Calculated properties

crystal, space group, case, method, remark, result, experimental value
Ge3Sn2SiN8, C2, -, PBEsol, -, low-frequency dielectric constant 15.5, -
Al8Cu2RhCo, P422, -, optB88-vdW, doubtful: it includes the strain energy of another functional's geometry, "E_mix (ref. RhCuAl4 and CoCuAl4, both I422) -0.411 meV/atom", -
Cu2Co, C2/m, -, r2SCAN, -, density of electronic states g(E) within roughly 0.2 eV on either side of the Fermi level 0.613 states/eV per atom; degree of spin polarisation around E_F -52.64 %; highest spin moment of any atom 1.835 μB, -
Al2TeSe, -, "P substituting for Se in a sheet, 1 in 9", PBEsol, -, cell parameter a 3.903 Å; vertical distance between the top and bottom atoms 5.062 Å; average distance from the dopant site to its 3 nearest neighbors 2.365 Å; ΔA_atom/A_atom 0.370 %, -
WS2, P63/mmc, "substitutional Te impurity at the S site, 1 out of 16", PBE+D3(BJ), -, cell parameter a 3.170 Å; c 12.36 Å; average distance from the dopant site to its 3 nearest neighbors 2.703 Å; volumetric strain based on volume per atom 2.970 %, -
BaSeS, Cc, "(010) surface, 7.4 Å film", PBE+D3, -, VBM depth below vacuum 3.75 eV, -
tetragonal WSi2, I4/mmm, "(110) surface, 9.1 Å thick layer", PET-MAD-S 1.6 (machine-learned potential), -, surface energy σ 2.28 J/m², -
GaIn3As2Sb2, Cm, "(010) surface, 8.8 Å thick layer", r2SCAN, -, average nearest-neighbour interatomic distance 2.594 Å; geometric slab thickness excluding atomic radii 7.498 Å; shortest interatomic distance 2.424 Å, -
SnSSe, C2/m, "two-dimensional (2D) nanosheet, layer count 1", PBE+D3(BJ), -, energy of cleavage 0.33 J/m², -
Ag2Th, P6/mmm, "(11-20) surface, 9.6 Å thick layer", PBEsol, -, density of electronic states g(E) within roughly 0.2 eV on either side of the Fermi level 1.066 states/eV per atom, -
B27 TiSi, -, -, PBE, -, cell parameter a 6.532 Å; b-axis length 3.647 Å; c 5.007 Å; calculated density 4.229 g/cm³; average nearest-neighbour interatomic distance 2.487 Å; shortest interatomic distance 2.406 Å, "a = 6.55, b = 3.64, c = 4.99 Å (published cell of synthetic TiSi, on the paper's own axes), density 4.32 g/cm³ (orthorhombic, theoretical density)"
SnHfSe2Te2, Pm, "two-dimensional (2D) nanosheet, 2L", LDA, doubtful, work function 5.55 eV, -
Mg2BaP2, P-3m1, "(11-20) surface, 11.0 Å thick layer", PBE, -, surface energy σ 0.73 J/m², -
BiSbSeTe2, R3m, -, r2SCAN, doubtful: it includes the strain energy of another functional's geometry, formation energy per atom -0.24 eV per atom, -
GaInSe2, P-3m1, "two-dimensional (2D) nanosheet, layer count 1", PBE+D3(BJ), doubtful, electron affinity χ 4.45 eV, -
orthorhombic tridymite (SiO2), C2221, -, PBE, -, cell parameter a 5.046 Å; b-axis length 8.923 Å; c 8.381 Å; calculated density 2.115 g/cm³; average nearest-neighbour interatomic distance 1.620 Å; shortest interatomic distance 1.616 Å, "a = 5.034, b = 8.755, c = 8.212 Å (diffraction, on the paper's own axes), density 2.26 g/cm³ (α-tridymite)"